Calculated properties

ordered Ta₀.₇₅Nb₀.₂₅W (No. 123) was studied in LAK, where its electronic density of states near the Fermi level (within about 0.2 eV) equals 0.775 states/eV per atom.

Within LDA, Pb₂TaO₄ (No. 139) (at a pressure of 2 GPa) is found to have an electronic density of states near the Fermi level (within about 0.2 eV) of 0.347 states/eV per atom.

Within HISS, CuYGe (No. 186) is found to have an electronic density of states near the Fermi level (within about 0.2 eV) of 0.154 states/eV per atom, a G_H of 50.98 GPa, an E_Hill of 126.0 GPa, an elastic stiffness constant C11 of 212.3 GPa, an elastic stiffness constant C12 of 53.92 GPa and an elastic stiffness constant C13 of 68.31 GPa.

In the lab, PbFeO3 (charge-ordered orthorhombic perovskite superstructure, Cmcm) shows an ordered moment of 3.8 μB (for Fe, 2 K, neutron powder diffraction). PbFeO₃ (No. 221) was studied in PBEsol, where its electronic density of states near the Fermi level (within about 0.2 eV) equals 0.299 states/eV per atom, its electron spin polarization in an energy window around E_F equals -1.06 % and its maximum site-projected spin moment equals 2.715 μB.

Within HSE06, CaMg₂Hg₂ (No. 139) is found to have an electronic density of states near the Fermi level (within about 0.2 eV) of 0.475 states/eV per atom.

cubic BaFeO₃ ((111) biaxial strain, ε_∥ = +2.4%, ε_⊥ = 0) was studied in PBEsol, where its electronic density of states near the Fermi level (within about 0.2 eV) equals 0.232 states/eV per atom, its electron spin polarization in an energy window around E_F equals -15.96 %, its maximum site-projected spin moment equals 2.833 μB, its elastic strain energy equals 16.54 meV/atom and its average of the two in-plane principal stresses (tension taken as positive) equals 8.690 GPa.

BaWO₃ (No. 221) was studied in SCAN, where its electronic density of states near the Fermi level (within about 0.2 eV) equals 0.331 states/eV per atom.

HfTiMo₂Si₄ (No. 6) was studied in r2SCAN, where its electronic density of states near the Fermi level (within about 0.2 eV) equals 0.419 states/eV per atom.

Within MS-PBEl, MoAu2Cu (P4mm) is found to have an electronic density of states near the Fermi level (within about 0.2 eV) of 0.538 states/eV per atom.

Within TM, CuAg₂Sn (No. 139) is found to have an electronic density of states near the Fermi level (within about 0.2 eV) of 0.273 states/eV per atom.

CaZnIn (No. 139) was studied in rMS-RPBEl, where its electronic density of states near the Fermi level (within about 0.2 eV) equals 0.464 states/eV per atom.

Hf₂TaCN₂ (No. 107) (fixed Hf₂ZrCN₂ cell) was studied in MS2, where its electronic density of states near the Fermi level (within about 0.2 eV) equals 0.281 states/eV per atom.

Within AM05, AgCu (No. 166) is found to have an electronic density of states near the Fermi level (within about 0.2 eV) of 0.284 states/eV per atom, an average electron speed at the Fermi level of 12.23 10⁵ m/s, a direction-averaged ω_p of 8.942 eV, an intraband plasma energy for polarisation parallel to the basal plane of 8.996 eV, a Drude plasma frequency for light polarized along c of 8.834 eV and a direction-averaged resistivity scaling figure of merit (ρ_0λ) of 7.634 10⁻¹⁶ Ω m².

Within HSE06, AlTiPt₆ (No. 123) (fixed MgTiPt₆ cell) is found to have an electronic density of states near the Fermi level (within about 0.2 eV) of 0.415 states/eV per atom.

SrPtZn (P4/nmm) was studied in r²SCAN+rVV10, where its electronic density of states near the Fermi level (within about 0.2 eV) equals 0.292 states/eV per atom.

Within r²SCAN-L, NbMoGe₄ (No. 12) is found to have an electronic density of states near the Fermi level (within about 0.2 eV) of 0.316 states/eV per atom.

Within HSE06, HfNbCr₄ (No. 216) ((110) biaxial strain, ε_∥ = +3%, ε_⊥ = 0) is found to have an electronic density of states near the Fermi level (within about 0.2 eV) of 0.416 states/eV per atom, an elastic strain energy of 38.82 meV/atom and an average of the two in-plane principal stresses (tension taken as positive) of 13.79 GPa.

Within LDA, Hf₅Se (No. 12) (fixed Hf₅Te cell) is found to have an electronic density of states near the Fermi level (within about 0.2 eV) of 1.085 states/eV per atom.

Ta3NbCr2 (P4/mmm) was studied in r2SCAN, where its electronic density of states near the Fermi level (within about 0.2 eV) equals 1.055 states/eV per atom.

In the lab, unstrained MnAl (τ, P4/mmm) shows an ordered moment of 1.94 μB (for Mn). MnAl (Pm-3m) (+2% biaxial strain in the (111) plane) was studied in PBEsol, where its electronic density of states near the Fermi level (within about 0.2 eV) equals 1.050 states/eV per atom, its average electron speed at the Fermi level equals 2.534 10⁵ m/s, its electron spin polarization in an energy window around E_F equals -81.33 %, its maximum site-projected spin moment equals 1.857 μB, its elastic strain energy equals 9.981 meV/atom and its average of the two in-plane principal stresses (tension taken as positive) equals 6.348 GPa.

LaAl₂Si₂ (No. 164) (biaxially strained by +3% in the (0001) plane) was studied in PBEsol, where its electronic density of states near the Fermi level (within about 0.2 eV) equals 0.379 states/eV per atom, its elastic strain energy equals 13.23 meV/atom and its average of the two in-plane principal stresses (tension taken as positive) equals 3.269 GPa.

Within LDA, stannite Cu2MnSnSe4 (I-42m) (-1% biaxial strain in the (001) plane) is found to have an electronic density of states near the Fermi level (within about 0.2 eV) of 0.124 states/eV per atom, an electron spin polarization in an energy window around E_F of 18.37 % and a maximum site-projected spin moment of 4.556 μB.

SnPb3C2Ge2 (Pmm2) (-0.8% biaxial strain in the (001) plane) was studied in rMS-RPBEl, where its electronic density of states near the Fermi level (within about 0.2 eV) equals 0.267 states/eV per atom.

Ti₂GaN (No. 160) was studied in r2SCAN, where its electronic density of states near the Fermi level (within about 0.2 eV) equals 0.437 states/eV per atom, its average electron speed at the Fermi level equals 3.683 10⁵ m/s, its direction-averaged ω_p equals 3.761 eV, its intraband plasma energy for polarisation parallel to the basal plane equals 4.155 eV, its Drude plasma frequency for light polarized along c equals 2.813 eV and its direction-averaged resistivity scaling figure of merit (ρ_0λ) equals 14.79 10⁻¹⁶ Ω m².

GaAl₃N₂Sb₂ (No. 35) was studied in MN15-L, where its electronic density of states near the Fermi level (within about 0.2 eV) equals 0.200 states/eV per atom.

Mn4GaAl (Cmmm) (-1.2% biaxial strain in the (001) plane) was studied in r²SCAN+rVV10, where its electronic density of states near the Fermi level (within about 0.2 eV) equals 0.964 states/eV per atom, its elastic strain energy equals 4.809 meV/atom and its average of the two in-plane principal stresses (tension taken as positive) equals -6.022 GPa.

Within LAK, InAlPSb (R3m) is found to have an electronic density of states near the Fermi level (within about 0.2 eV) of 0.025 states/eV per atom.

Within HSEsol, BaLa (No. 187) (fixed BaSr cell) is found to have an electronic density of states near the Fermi level (within about 0.2 eV) of 2.015 states/eV per atom and an average electron speed at the Fermi level of 2.053 10⁵ m/s.

V4WRu (Cmmm) was studied in r²SCAN+D3(BJ), where its electronic density of states near the Fermi level (within about 0.2 eV) equals 0.472 states/eV per atom.

FeCo₂Sb (No. 139) was studied in HSE12s (remark: doubtful: the cell isn't fully relaxed), where its electronic density of states near the Fermi level (within about 0.2 eV) equals 0.159 states/eV per atom, its electron spin polarization in an energy window around E_F equals -32.62 % and its maximum site-projected spin moment equals 3.525 μB.

Within optB88-vdW, TiIr2Au (P4/mmm) is found to have an electronic density of states near the Fermi level (within about 0.2 eV) of 0.673 states/eV per atom and an average electron speed at the Fermi level of 3.649 10⁵ m/s.

YPd2Al (R-3m) was studied in SCAN, where its electronic density of states near the Fermi level (within about 0.2 eV) equals 0.488 states/eV per atom and its average electron speed at the Fermi level equals 6.617 10⁵ m/s.